DFT results

Q: What does r2SCAN give for GaBr2O4(ClO2) (space group P1)?
A: The density is 3.29 g/cm³, the energy above competing phases is 347 meV/atom and the cohesive energy is 2.59 eV/atom.

Q: What does r2SCAN give for Mn2RhRu (space group Fm-3m)?
A: The net magnetic moment is 0.0 μB/atom.

Task: estimate the HSE06 result for O6SbSr2Ta (space group C2/m).
Answer: calculated band gap 2.4 eV

Task: estimate the PBEsol result for In2PdTe3 (space group P-3m1).
Answer: volume 26 Å³/atom

Q: What does r2SCAN give for H2Hf2Ni (space group I4/mmm)?
A: The density is 11.96 g/cm³, the energy above competing phases is 58 meV/atom, the cohesive energy is 4.87 eV/atom and the states at Fermi level is 0.67 per eV per atom.

Q: What does r2SCAN give for Th3P4-type As4Th3?
A: The density is 9.37 g/cm³, the energy above competing phases is -115 meV/atom and the cohesive energy is 5.73 eV/atom.

Q: What does PBEsol, at 300 K with vibrations give for GeHoPd5 (space group P4/mmm)?
A: The volume at 300 K with vibrations by PBEsol is 16.41 Å³ per atom.

Task: estimate the phonons alone in r2SCAN, at 300 K result for L12 LuPt3 (space group Pm-3m).
Answer: mean free path of electrons at 300 K in r2SCAN 10.1 nm

Q: What does r2SCAN+rVV10 give for La3PSe3 (space group Pm-3m)?
A: The formation energy is -2.1 eV/atom.

Task: estimate the r2SCAN+rVV10 result for NaSe4Tl3 (space group I422).
Answer: formation energy -0.5 eV/atom

Task: estimate the r2SCAN result for InO3Ta (space group R-3).
Answer: volume 18 Å³/atom

Q: What does r2SCAN give for CaMgGa (space group Pnma)?
A: The formation energy is -0.4 eV/atom.

Task: estimate the HSE06 result for Y2Se3 (yttrium(III) selenide) (space group Pnma).
Answer: calculated least direct gap 1.05 eV

Q: What does vdW-DF-cx give for SbTeTh (space group P4/nmm)?
A: The formation energy is -1.1 eV/atom.

Q: What does r2SCAN give for Ir3PtTc2 (space group Amm2)?
A: The volume is 14 Å³/atom.

Q: What does PBEsol give for CuSe (copper(II) selenide) (space group P4/nmm)?
A: The formation energy is -0.1 eV/atom.
In experiments on CuSe (P63/mmc), the formation enthalpy is -39.6 kJ/mol (at 298 K, by calorimetry).

Task: estimate the r2SCAN result for LiBiF6 (lithium hexafluorobismuthate) (space group R-3).
Answer: density 5.19 g/cm³, energy above competing phases -108 meV/atom and cohesive energy 3.50 eV/atom

Q: What does HSE06 give for AgBaLaTe3 (space group Cmcm)?
A: The calculated band gap is 1.6 eV.

Q: What does r2SCAN give for B16Li5NdO28 (space group P1)?
A: The formation energy is -2.6 eV/atom.

Q: What does r2SCAN+rVV10, for the best-conducting or the mean polarisation give for Au2Rb (space group P6/mmm)?
A: The photon energy at which transitions between bands give an ε2 of 1 for the best-conducting or the mean polarisation is 1.68 eV and the energy of the lowest plasmon for the best-conducting or the mean polarisation is 1.53 eV.

Q: What does r2SCAN+rVV10 give for MoO3·H2O (space group C2)?
A: The density is 3.69 g/cm³, the energy above competing phases is 17 meV/atom and the cohesive energy is 4.79 eV/atom.
When H2MoO4 (phase not stated) is measured, the density is 3.112 g/cm³.

Q: What does r2SCAN give for AcCl6PbTl (space group Imm2)?
A: The electronic permittivity is 3.66.

Q: What does PBEsol, for the best-conducting or the mean polarisation give for CaLiPd (space group Pnma) (wavelength: 633, thickness: 10)?
A: The energy of the lowest plasmon for the best-conducting or the mean polarisation is 8.79 eV.

Q: What does r2SCAN give for AcSe3Y (space group Pnma)?
A: The calculated band gap is 2.5 eV.